First-principles data

| Crystal | Symmetry | System | Theory | Remark | Result | expt. |
|---|---|---|---|---|---|---|
| SiGe2N4 | P21/m | - | PBEsol | - | directional harmonic mean hole mass ⟨1/m_h*⟩⁻¹ 1.341 m_0; maximum zone-centre vibrational frequency of the computational cell 967.5 1/cm | - |
| PtNiCuAl3 | I4/mmm | neutral aluminum antisite on the copper site, 24-atom cell | PBEsol | - | average outward breathing displacement of the defect's nearest neighbours 0.033 Å; largest displacement of a host atom 0.113 Å | - |
| β-Si3N4 | P63/m | antimony dopant on a silicon site, 1 in 18 | PBEsol | - | calculated largest energy gap near the Fermi level 1.834 eV; calculated electronic gap between occupied and empty levels 0.114 eV | undoped Si3N4 (amorphous): band gap 5.0 eV (298 K) |
| Zn2Sn2GeO8 | C2/m | (100) surface plane, 15.6 Å film | PBEsol | - | ionization potential 7.31 eV | - |
| Li2TaNbO6 | R3 | neutral niobium vacancy, 40-atom cell | PBE | - | maximum site-projected spin moment 0.815 μB | - |
| ScNbN2Br2 | Pmm2 | - | LAK | doubtful | conduction-band effective mass 0.36 m_0 | - |
| α-quartz SiO2 | P3221 | (0001) surface plane, 10.9 Å film | HSE06@PBE | - | EA 4.07 eV | SiO2 (amorphous): electron affinity 0.9 eV (298 K) |
| Pb2SnSeTe2 | Imm2 | (100) surface plane, 8.9 Å film | PBE | - | EA 3.83 eV | - |
| Sc2Ti2O7 | C2/m | magnesium dopant on a scandium site, 16.7% Mg | r2SCAN | - | unit-cell parameter a 6.368 Å; unit-cell edge length b 8.885 Å; length of lattice vector c 5.179 Å; average nearest-neighbor distance at the 6-coordinate dopant site 2.140 Å; lattice volume change on a per-atom basis -0.506 % | - |
| RbLiO | P63/mmc | (11-20) surface plane, 6.8 Å film | r2SCAN+rVV10 | - | EA 0.65 eV | - |
| CuMnAs | P4/nmm | - | PBEsol | not the ground state | DOS within ~0.2 eV of E_F 0.664 states/eV per atom; spin polarization around the Fermi energy -19.94 %; maximum site-projected spin moment 2.923 μB | CuMnAs (tetragonal Cu2Sb type, P4/nmm): ordered moment 3.6 μB (film, for Mn, 300 K, neutron diffraction) |
| Mg2ZnO3 | P-3m1 | - | PBEsol | - | unit-cell parameter a 2.996 Å; length of lattice vector c 7.307 Å | - |
| MoCoSi | F-43m | (110) surface plane, 9.8 Å film | PBEsol | doubtful | DOS within ~0.2 eV of E_F 0.622 states/eV per atom | - |
| Cr | Im-3m | (001) surface plane, 5.6 Å film | rev-vdW-DF2 | doubtful | surface energy σ 3.88 J/m2 | Cr (bcc, Im-3m): mean surface energy 2.2 J/m² |
| TiMn2 | P63/mmc | - | LDA | - | DOS within ~0.4 eV of E_F 1.286 states/eV per atom | - |
| WOs2Al | Fm-3m | lead dopant on an aluminum site, 1 in 8 | optB86b-vdW | doubtful | DOS within ~0.4 eV of E_F 0.660 states/eV per atom | - |
| Ru2ZnSi | P4/mmm | (110) surface plane, 4.1 Å film | PBE | - | calculated E_gap 0.00 eV | - |
| orthorhombic ZnGeN2 | Pna21 | (100) surface plane, 8.2 Å film | PBEsol | - | surface energy σ 1.73 J/m2 | - |
| WSiGe | P3212 | (0001) surface plane, 6.7 Å film | SevenNet-l3i5 (machine-learned potential) | - | surface energy σ 1.28 J/m2 | - |
| LaNi2Si | R-3m | (11-20) surface, 4.0 Å film | PBEsol | - | calculated E_gap 0.00 eV | - |
| CoNi4Si10 | Immm | neutral nickel vacancy (site 1 of 2), 30-atom cell | PBE | - | DOS within ~0.4 eV of E_F 0.278 states/eV per atom | - |
| geikielite (MgTiO3) | R-3 | (0001) surface plane, 18.5 Å film | PBEsol | - | average nearest-neighbor distance ⟨d_NN⟩ 1.895 Å; separation of the film's two opposite outermost atomic planes 16.56 Å; minimum nearest-neighbour distance 1.840 Å | - |
| MnGa | - | film, in (110) orientation,, about 9 Å thick ({100} on the underlying cubic axes), with Pt for the outermost Ga | revPBE | - | DOS within ~0.2 eV of E_F 0.633 states/eV per atom; spin polarization around the Fermi energy -19.97 %; maximum site-projected spin moment 3.583 μB | - |
| hcp Ru | P63/mmc | (0001) surface, 6.4 Å film | PBEsol | - | workfunction 5.11 eV | work function 5.52 eV (single crystal, (0001) face, photoemission) |
| HfSn2S5Se | P3m1 | antimony dopant on a sulfur site (site 1 of 5), 5% Sb | PBE+D3(BJ) | doubtful: the moment doesn't fit the electron count, so bands are partly filled on this k-mesh | calculated electronic gap between occupied and empty levels 0.000 eV | - |
| PdPt5Ge3 | Amm2 | (010) surface plane, 17.3 Å film | PBE | - | workfunction 5.03 eV | - |
| BaSrBi | Imm2 | - | PBEsol | - | heat of formation -0.80 eV atom⁻¹ | - |
| D023 ZrAl3 | I4/mmm | (100) surface, 4.0 Å film | PBE | - | average nearest-neighbor distance ⟨d_NN⟩ 2.731 Å; separation of the film's two opposite outermost atomic planes 3.015 Å; minimum nearest-neighbour distance 2.604 Å | - |
| Hf2CN | P4/mmm | - | optB88-vdW | - | V/N 12.1 Å3/atom | - |
| ScYO3 | C2/m | - | LDA | doubtful: it includes the strain energy of another functional's geometry | heat of formation -3.94 eV atom⁻¹ | - |
| Cs5AgSe2S | Cm | - | PBE | - | V/N 46.0 Å3/atom | - |
| WMoS3Te | Imm2 | neutral tungsten antisite on the molybdenum site (site 2 of 2), 24-atom cell, from the pure elements | PBE+D3(BJ) | - | formation energy 0.16 eV | - |